Simulation summary

VMoN2 [P-3m1], +2.4% biaxial strain in the (0001) plane; PBE; density of states within about 0.2 eV of the Fermi level 0.496 states/eV per atom; mean Fermi velocity 4.589 10⁵ m/s
4H-SiC [P63mc], +2% biaxial strain in the (11-20) plane; MACE-MPA-0 (machine-learned potential); volume 10.9 Å³ per atom [lab value: unstrained SiC (R3m): volume 10.33 Å³/atom (diffraction)]
NbMo [No. 65]; LDA; density of states within about 0.2 eV of the Fermi level 0.588 states/eV per atom; mean Fermi velocity 8.167 10⁵ m/s
YBaCuRuO$_5$ [No. 99]; PBEsol; density 6.895 g/cm³; mean distance to the nearest neighbour 2.092 Å; lattice constant a 3.901 Å; lattice constant c 7.452 Å; mean distance from the Ru site to its 5 nearest neighbours 1.963 Å
B20 CoSi [No. 198], -1% biaxial strain in the (001) plane; GFN1-xTB (tight binding) (remark: without LO-TO splitting); highest zone-center phonon frequency 430 cm⁻¹ [lab value: unstrained CoSi (B20 cubic, P213): highest zone-centre phonon 423.4 cm⁻¹ (single crystal, 40 K, inelastic neutron scattering)]
In3Al5N8 [Cm]; PBE (remark: doubtful: it includes the strain energy of another functional's geometry); formation energy -0.88 eV per atom
TiO2 [P3121]; HSE06; computed band gap 4.89 eV [lab value: TiO2 (phase not stated): band gap 3.1 eV (298 K)]
GeSc$_2$Te$_4$ [No. 119]; PBEsol; density 5.709 g/cm³; mean distance to the nearest neighbour 2.882 Å; lattice constant a 5.826 Å; lattice constant c 11.53 Å; mean distance from the Sc site to its 6 nearest neighbours 2.901 Å
Ta3NbV2N6 [P321], -1.6% biaxial strain in the (0001) plane; PBEsol; lattice constant a 5.020 Å; lattice constant c 5.660 Å; density 11.05 g/cm³; mean distance to the nearest neighbour 2.029 Å; shortest distance from V to its first shell of neighbours 2.083 Å; longest distance from V to its first shell of neighbours 2.093 Å
ordered W$_{0.5}$Mo$_{0.5}$S$_2$, 2D sheet; r²SCAN (remark: without LO-TO splitting); highest zone-center phonon frequency 456 cm⁻¹
MoReS$_3$Se [No. 6]; PBE+D3(BJ); density of states within about 0.4 eV of the Fermi level 0.412 states/eV per atom
ordered Hf$_{0.25}$Zr$_{0.75}$O$_2$ [No. 47]; r²SCAN; formation energy -3.70 eV per atom
YIn2Cu3O6 [C2/m], +1.2% uniaxial strain along [001]; PBEsol; lattice constant a 5.847 Å; lattice constant b 10.10 Å; lattice constant c 6.137 Å; density 5.900 g/cm³; mean distance to the nearest neighbour 1.921 Å; shortest distance from In to its first shell of neighbours 2.194 Å
fluorite-type PtAl2 [Fm-3m]; r²SCAN; density 8.050 g/cm³; mean distance to the nearest neighbour 2.555 Å; lattice constant a 5.901 Å; mean distance from the Pt site to its 8 nearest neighbours 2.555 Å [lab value: density 7.963 g/cm³ (X-ray), a = 5.922 Å (cubic)]
SiSb$_2$O$_7$ [No. 176]; PBE (remark: without LO-TO splitting); highest zone-center phonon frequency 963 cm⁻¹
CoCuAl3 [I4mm]; PBEsol; density of states within about 0.2 eV of the Fermi level 0.382 states/eV per atom
Mg5ZnSe6 [P4/mmm]; PBE+D3; lowest optical phonon at the zone centre (negative if imaginary) -33.65 cm⁻¹
Ta$_2$Cr$_2$TiC$_5$ [No. 139], on the lattice of Ta2W2TiC5; r²SCAN; density of states within about 0.2 eV of the Fermi level 0.365 states/eV per atom; spin polarisation near the Fermi level 57.49 %; largest spin moment on one atom 2.533 μB
PbBr2, sheet; PW91 (remark: doubtful); hole mass (harmonic mean over directions) 2.442 m_e
cuprite-type Ag$_2$O, +1.6% biaxial strain in the (001) plane, other dimensions held; PBEsol; computed band gap 0.00 eV [lab value: unstrained Ag2O (Pn-3m): band gap 1.35 eV (approximate)]
Li$_3$Fe$_3$PdO$_8$ [No. 166], -1.6% biaxial strain in the (0001) plane; revTPSS; net magnetic moment 1.00 μB per atom
LuScTaNbO8 [P2], +4.5% biaxial strain in the (010) plane; HSE06; computed band gap 4.80 eV
rhombohedral Cr$_2$Se$_3$ [No. 148], -1.2% biaxial strain in the (0001) plane; PBE; net magnetic moment 1.20 μB per atom
In4Al2N4AsP [Cm], +1% uniaxial strain along [010]; PBEsol; energy relative to the unstrained cell 0.666 meV/atom; uniaxial stress, positive in tension 1.301 GPa